{"compound": "α-PbO2-type MgF2", "method": "r2SCAN", "ρ_calc [g/cc]": 3.22, "decomposition energy ΔE_d (compound minus competing phases) [meV per atom]": 7, "crystal binding energy relative to isolated atoms [eV atom⁻¹]": 4.98, "experimental value": "MgF2 (P42/mnm): cohesive energy = 336.82 kcal/mol (single crystal, atomization enthalpy at 298.15 K); MgF2 (sellaite, P42/mnm): density = 3.15 g/cm³ (specific gravity)"}
{"compound": "Mn6Fe7", "space_group": "I4/mmm", "method": "r2SCAN, for the best-conducting or the mean polarisation", "remark": "above a zero of ε1 at 0.81 eV that is too damped to count", "lowest plasmon energy for the electric field along the most conductive direction or averaged over directions [eV]": 15.70}
{"compound": "CaFe2O4-type SrY2O4", "method": "r2SCAN", "volume per atom [Å³/atom]": 14.6, "experimental value": "volume = 14.58 Å³/atom (diffraction)"}
{"compound": "SrZrO3(010)", "space_group": "Pnma", "method": "r2SCAN+rVV10", "surface energy [J m-2]": 1.44}
{"compound": "Cr5Si3", "space_group": "I4/mcm", "method": "r2SCAN", "highest magnetic moment on any atom [μB]": 2.34, "net magnetization [T]": 0.00, "Fermi-level spin polarization magnitude [%]": 0.00, "lowest energy among non-FM spin configurations, referenced to FM [meV per magnetic atom]": -91}
{"compound": "Sn2O3", "space_group": "R-3", "method": "r2SCAN", "ρ_calc [g/cc]": 5.34, "decomposition energy ΔE_d (compound minus competing phases) [meV per atom]": 58, "crystal binding energy relative to isolated atoms [eV atom⁻¹]": 4.59}
{"compound": "CaSnO3", "space_group": "Pnma", "method": "HSE06", "heat of formation [eV atom⁻¹]": -2.30}
{"compound": "orthorhombic CaHfO3", "space_group": "Pnma", "method": "DD-r2SCANH with spin-orbit coupling", "computed energy gap [eV]": 7.21}
{"compound": "BaCd4Ge2(221)", "space_group": "P42/mnm", "method": "r2SCAN", "surface energy [J m-2]": 0.57}
{"compound": "SiTeS", "space_group": "P21/c", "method": "strained cells' stresses (r2SCAN+rVV10)", "longitudinal modulus used as AMSET input [GPa]": 24}
{"compound": "ScTiB4", "space_group": "P6/mmm", "method": "r2SCAN+rVV10, for the best-conducting or the mean polarisation", "remark": "above a zero of ε1 at 1.24 eV that is too damped to count", "lowest plasmon energy for the electric field along the most conductive direction or averaged over directions [eV]": 21.34}
{"compound": "La3IrO7", "space_group": "Cmcm", "method": "r2SCAN", "ρ_calc [g/cc]": 7.50, "decomposition energy ΔE_d (compound minus competing phases) [meV per atom]": -3, "crystal binding energy relative to isolated atoms [eV atom⁻¹]": 6.39}
{"compound": "Au4InSb3", "space_group": "P-6m2", "method": "r2SCAN+rVV10", "heat of formation [eV atom⁻¹]": -0.06}
{"compound": "ZnAlAsS", "space_group": "Pmn21", "method": "r2SCANh", "computed energy gap [eV]": 2.71}
{"compound": "HoAu3Al7", "space_group": "R-3c", "method": "r2SCAN+rVV10, from the Fermi surface", "average plasma frequency ω_p [eV]": 3.58}
{"compound": "ScInS3", "space_group": "Cmc21", "method": "r2SCAN", "ρ_calc [g/cc]": 3.53, "decomposition energy ΔE_d (compound minus competing phases) [meV per atom]": 45, "crystal binding energy relative to isolated atoms [eV atom⁻¹]": 4.49}
{"compound": "K2NiF4-type Ba2SnO4", "method": "HSE06", "heat of formation [eV atom⁻¹]": -2.40}
{"compound": "NiGeO3", "space_group": "R-3", "method": "HSE06", "phonon mean free path at which the normalized cumulative κ_L reaches 0.5 (BTE with HSE06, T = 300 K) [nm]": 66.5, "fractional four-phonon scattering rate Γ_4/Γ_tot of heat-carrying phonons at room temperature from the HSE06 Boltzmann transport equation (BTE) [%]": 3.3}
{"compound": "V2Cr2C3", "space_group": "C2/m", "method": "r2SCAN", "volume per atom [Å³/atom]": 9.8}
{"compound": "CaPd5Ge", "space_group": "P4/mmm", "method": "r2SCAN", "r2SCAN electron-phonon resistivity at room temperature in the lowest-resistivity direction [uOhm cm]": 7.60, "resistivity anisotropy ρ_max/ρ_min (r2SCAN)": 1.08, "phonon contribution to the resistivity at 77 K (Ziman formula, r2SCAN meta-GGA) [uOhm cm]": 1.42, "phonon-limited temperature coefficient of resistivity α (300 K) [% per K]": 0.355, "Drude mean free time of electrons at room temperature from the r2SCAN functional [fs]": 32.8, "plasma energy ħω_p (r2SCAN) [eV]": 4.33}
{"compound": "scheelite-type SrMoO4", "space_group": "I41/a", "method": "r2SCANh", "high-frequency dielectric constant": 3.36, "frequency of the softest optical mode at the Brillouin-zone center [cm^-1]": 98, "ω_max(Γ) with LO–TO splitting [cm^-1]": 935}
{"compound": "Hf2ZrN4", "space_group": "Cmcm", "method": "r2SCAN", "magnetic moment [μB/atom]": 0.00}
{"compound": "Ca2P2Se6(010)", "space_group": "P21/c", "method": "r2SCAN", "surface energy [J m-2]": 0.30}
{"compound": "ScTiO3", "space_group": "R-3", "method": "r2SCAN+U", "volume per atom [Å³/atom]": 11.2}